{"compound": "C₄H₁₀O₃S", "space_group": "P2₁/c", "method": "r2SCAN+rVV10", "average volume per atom [Å^3/atom]": 8.4, "experiment": "volume 8.80 Å³/atom (150 K, diffraction)"}
{"compound": "Li₆CrF₁₂", "space_group": "R-3", "method": "DFT-r2SCAN", "average volume per atom [Å^3/atom]": 9.9}
{"compound": "Co₂NbIn", "space_group": "Fm-3m", "method": "DFT-r2SCAN", "average volume per atom [Å^3/atom]": 14.5}
{"compound": "Ba₂MnTaO₆", "space_group": "I4/mmm", "method": "r2SCAN+U", "average volume per atom [Å^3/atom]": 13.5}